{"formula": "Ru2IrSi3", "sg": "P4/mmm, no. 123", "xc": "PBEsol", "remark": "without LO-TO splitting", "ω_max(Γ) [cm^-1]": 430}
{"formula": "Sc3PtZn2", "sg": "P-3m1, no. 164", "xc": "PBEsol", "D(E) averaged from about 0.2 eV below to about 0.2 eV above EF [states/eV per atom]": 0.685, "Hill-averaged shear modulus GH [GPa]": 44.12, "Young's modulus (Voigt–Reuss–Hill average) [GPa]": 116.1, "C11 [GPa]": 182.8, "C12 [GPa]": 77.49, "C13 [GPa]": 55.32}
{"formula": "tetradymite-type Sb2SeTe2", "sg": "R-3m", "case": "at 4 GPa", "xc": "HSE12s", "calculated bandgap [eV]": 0.00, "experimental value": "Sb2SeTe2 (R-3m) at ambient pressure: band gap 0.34 eV (296 K, optical transmission)"}
{"formula": "CuSn2", "sg": "Fm-3m, no. 225", "case": "using the PdSn2 cell parameters", "xc": "HSE06", "remark": "doubtful", "D(E) averaged from about 0.2 eV below to about 0.2 eV above EF [states/eV per atom]": 0.464, "⟨vF⟩ [10⁵ m/s]": 11.52}
{"formula": "WSi2C3", "sg": "P3m1, no. 156", "xc": "r2SCAN", "volumetric mass density [g/cm^3]": 6.822, "⟨dNN⟩ [Å]": 1.910, "cell parameter a [Å]": 3.096, "unit-cell edge length c [Å]": 8.095, "mean W-site bond distance (CN = 4) [Å]": 2.051}
{"formula": "rock-salt SrO", "case": "shear strain of +3.6% between the [001] and [110] directions", "xc": "N12", "minimum optical phonon frequency ω_min at the Γ point (imaginary modes negative) [cm^-1]": 198.6}
{"formula": "Sr2Mo4Si3GeC2", "sg": "I4mm, no. 107", "xc": "MACE-MPA-0 (machine-learned potential)", "compression modulus [GPa]": 134}
{"formula": "K5AuO2Te", "sg": "P4/mmm", "xc": "PBEsol", "CBM effective mass [m0]": 0.93}
{"formula": "BaSr3Au2O4I2", "sg": "Cm", "xc": "r2SCAN", "direction-averaged optical dielectric constant": 3.894, "static refractive index n(0) averaged over directions": 1.973}
{"formula": "Sr2PbGe3Sb3As", "sg": "Cm, no. 8", "xc": "HLE16", "remark": "doubtful: the gap is so narrow that the bands may be inverted", "orientationally averaged effective hole mass (harmonic average) [m0]": 0.631}
{"formula": "VTiGe4", "sg": "C2/m, no. 12", "xc": "r2SCAN+SOC", "E_form [eV per atom]": -0.15}
{"formula": "Mg2PdAg", "sg": "Fm-3m, no. 225", "xc": "LDA", "D(E) averaged from about 0.2 eV below to about 0.2 eV above EF [states/eV per atom]": 0.319, "⟨vF⟩ [10⁵ m/s]": 11.02}
{"formula": "YNiB2", "sg": "Amm2, no. 38", "case": "uniaxial strain ∥ [100]: +2.25%, transverse dimensions constant", "xc": "r2SCAN", "remark": "without LO-TO splitting", "ω_max(Γ) [cm^-1]": 1011}
{"formula": "Cu2CdGeS2Se2", "sg": "Fmm2, no. 42", "case": "biaxially strained by -1.2% in the (001) plane", "xc": "HSE06", "distance from sulfur to the furthest atom in its first coordination sphere [Å]": 2.561, "out-of-plane strain normal to (001) [%]": 1.533}
{"formula": "PbHg3ZnTe5", "sg": "R3m, no. 160", "case": "using the CdHg3ZnTe5 cell parameters", "xc": "PBE0", "calculated minimum direct band gap [eV]": 1.466}
{"formula": "ScS", "sg": "P63/mmc", "xc": "PBEsol", "Debye characteristic temperature from elastic data [K]": 548.2}